## CuAu-ordered Ga2SbAs (space group P-4m2), Ga vacancy, in the growth environment that most promotes this defect
r²SCAN+rVV10 with HSE06 band edges results
remark: further charges may be stable
defect formation energy at the valence band maximum (q = +1): 1.98 eV
defect formation energy at the valence band maximum (q = -1): 2.05 eV
defect formation energy at the valence band maximum (q = -2): 2.53 eV
defect formation energy at the valence band maximum (q = -3): 3.40 eV

## Ru1 Te2 (space group C2/m)
r²SCAN+rVV10 results
theoretical band-gap energy (incl. SOC): 0.00 eV
measured: Ru1 Te2 (phase not stated): band gap = 0.25 eV

## Ca2 O20 Si8 Th1 (space group I422), O vacancy, lattice site 16k, frac. coords. 0.05 0.25 0.37, growth environment most conducive to this defect
r²SCAN with HSE06 band edges results
remark: further charges may be stable
defect formation energy with EF halfway between the VBM and CBM: 1.26 eV

## xanthoconite (Ag3AsS3)
r2SCAN results
energy above the convex hull: 0.0 meV per atom
E_coh: 3.08 eV per atom
crystallographic density Dx: 5.39 g/cm3
measured: density = 5.54 g/cm³ (xanthoconite)

## rhombohedral YOF (space group R-3m), self-trapped hole
r2SCAN results
polaron stabilization energy: 0.97 eV
trap level above the valence band edge: 2.65 eV
distortion energy E_dist: 1.68 eV
hopping activation energy Ea: 0.15 eV

## L21 YAu2In(111) slab, In termination above Au and, on the other side, Au termination above Y
r2SCAN results
average surface energy: 1.07 J m⁻²
mean direction-averaged surface stress (tensile positive): 1.5 N/m

## NaFeMo2O8 (space group C2/c), (10-2) surface, ending in O over O, from the bulk band edges
r²SCAN+U results
electron affinity χ: 5.20 eV

## alpha-Al2O3 (space group R-3c), pair made of a N dopant on an O site and an Y dopant on an Al site
PBE0 results
remark: the host may rearrange around N_O–Y_Al(+3)
E(3+/+) - E_VBM: 1.50 eV

## Si1 Ti1 Y1(100) slab (space group P4/nmm), Si1 Ti1 Y1 termination above Si1 Ti1 Y1
r2SCAN results
specific surface energy: 1.67 J m⁻²

## C12H10Cl2CsN2O4 (space group P-1), H vacancy, 2i site at (0.12, 0.62, 0.37), in equilibrium with the host's decomposition products
r²SCAN+rVV10 with HSE06 band edges results
defect formation energy at the valence band maximum (q = +1): 1.17 eV
defect formation energy at the valence band maximum (q = 0): 1.57 eV

## 2H-MoS2 (space group P63/mmc), Ir dopant on a Mo site
HSE06 results
E_ZPL (hole capture, initial charge -1): 0.87 eV
dFC (hole capture, initial charge state -1): 0.26 eV
average vibrational quantum for hole capture by a center of charge -1: 17 meV
classical hole capture barrier (q = -1): 0.36 eV
photoluminescence peak energy for radiative recombination of a valence-band hole with the defect in charge state -1: 0.61 eV
300 K emission peak width (FWHM) for capture of a VBM hole by the -1 charge state: 0.28 eV

## Gd2 O7 Ti2 (space group C2/m)
r2SCAN results
formation energy from the elements: -3.55 eV per atom
measured: Gd2 O7 Ti2 (Fd-3m): formation enthalpy = -3823 kJ/mol (high-temperature oxide melt solution calorimetry)

## BaSO4 (space group Pnma), (100) surface, ending in O (out of 3 O) over S, 2 O (out of 3 O), BaO, BaO and 3 O, from the bulk band edges
HSE06 results
E_vac − E_VBM: 9.56 eV

## In1 Mg2 N4 P1 (space group Pmn21), N-on-In antisite, chemical potential limit: equilibrium with host decomposition phases
r²SCAN with HSE06 band edges results
defect formation energy with EF halfway between the VBM and CBM: 5.71 eV

## Nd1 Os2 Si2(001) slab (space group I4/mmm), half a plane of Nd termination above Si
r2SCAN results
outward relaxation of surface Nd atoms relative to the slab center: -0.35 Å

## In2 S1 Se2 (space group I41md), Ho dopant on an In site, in the growth environment that most promotes this defect
r²SCAN+rVV10 with HSE06 band edges results
defect formation energy at the valence band maximum (q = +2): 1.95 eV
defect formation energy at the valence band maximum (q = +1): 1.27 eV
defect formation energy at the valence band maximum (q = 0): 1.55 eV
defect formation energy at the valence band maximum (q = -1): 3.90 eV
defect formation energy at the valence band maximum (q = -2): 5.70 eV

## rock salt TbSb(111) slab, half a plane of Tb termination above Sb
r²SCAN+rVV10 results
outward relaxation of surface Tb atoms relative to the slab center: -0.50 Å

## As1 Ba1 F1 Mn1 (space group P4/nmm)
r2SCAN results
total magnetic moment per atom: 0.00 Bohr magnetons per atom

## Al1 Ca3 P3 (space group Pnma), P vacancy, 4c site (0.24, 0.25, 0.63)
r²SCAN with HSE06 band edges results
remark: further charges may be stable
ZPL energy for electron capture by the +2 charge state: 1.02 eV
lattice relaxation energy for electron capture by the +2 charge state: 0.52 eV
mean phonon energy ħω for electron capture at q = +2: 25 meV
lower-bound estimate of the Huang–Rhys parameter S for electron trapping in charge state +2: 20.7
classical barrier for nonradiative electron capture in the +2 charge state: 0.12 eV
PL peak position for radiative electron capture by the +2 charge state: 0.50 eV

## Tl3BS3 (space group P21/m), N on S's site, site 2e at 0.33 0.25 0.57
r²SCAN with HSE06 band edges results
unpaired electron number in the q = +1 state: 0.00
unpaired electron number in the q = 0 state: 1
unpaired electron number in the q = -1 state: 0.00

## Cd2 Hg1 S2 Se1 (space group Cmc21), La dopant on a Hg site
r²SCAN+rVV10 with HSE06 band edges results
E(+/0) - E_VBM: 1.38 eV
E_CBM - E(+/0): 0.01 eV

## O6 Se2 Sn1 (space group P21/c), O vacancy, crystallographic site 4e, x/a = 0.28, y/b = 0.16, z/c = 0.2
r²SCAN with HSE06 band edges results
E(2+/+) - E_VBM: 1.75 eV
E_CBM - E(2+/+): 3.20 eV
E(+/0) - E_VBM: 2.09 eV
E_CBM - E(+/0): 2.86 eV
E(0/-) - E_VBM: 3.83 eV
E_CBM - E(0/-): 1.12 eV

## Ag1 B1 S2(11-1) slab (space group C2/c), S termination above B, from the bulk band edges
r²SCAN+rVV10 results
electron affinity χ: 3.95 eV

## Cd7 Mg1 Te8(210) slab (space group F-43m), half a plane of Te termination above 4 Cd, from the bulk band edges
r²SCAN+rVV10 results
electron affinity χ: 4.69 eV

## bixbyite In2O3 (space group Ia-3), pair made of a C dopant on an O site and a H interstitial defect
PBE0 results
remark: C_O–H_i(+7) may not be converged
metastable E(7+/6+) - E_VBM: 1.53 eV

## F2 N1 P1 (space group Cmc21), S dopant on a F site
HSE06 results
E(+/0) - E_VBM: 2.17 eV
E_CBM - E(+/0): 5.49 eV
E(0/-) - E_VBM: 3.26 eV
E_CBM - E(0/-): 4.40 eV

## defect chalcopyrite ZnGa2Se4 (space group I-4), Se self-interstitial, in the growth environment that most promotes this defect
r²SCAN with HSE06 band edges results
remark: further charges may be stable
defect formation energy at the valence band maximum (q = -2): 7.46 eV

## fluorite-type NiSi2, neutral Ni vacancy, Ni-rich chemical potentials
r2SCAN results
E_f (unrelaxed): 2.98 eV
net moment change: 0.0 μ_B

## In1 Sb1 Se1 (space group Pm)
r²SCAN+rVV10 results
exfoliation energy per unit area: 15.7 meV/Å^2
energy of exfoliation: 73 meV per atom
electrostatic potential step across the monolayer: 0.51 eV
layer thickness between outermost atomic planes: 4.23 Å

## Ba1 S4 Sn1 Zn1 (space group Fdd2), K dopant on a Ba site, Wyck. 8a, frac. coords. 0 0 0.5
r²SCAN+rVV10 with HSE06 band edges results
remark: further charges may be stable
unpaired electron number in the q = 0 state: 1
unpaired electron number in the q = -1 state: 0.00

## Cr0.25W0.75 (space group Im-3m), disordered solid solution
r2SCAN results
formation energy from the elements: 0.13 eV per atom

## B4 Br23 Tb16(11-1) slab (space group C2/m), Br (out of 3 Br) termination above Br, Tb, 2 Br (out of 3 Br) and Tb
r²SCAN+rVV10 results
vacuum work function: 3.45 eV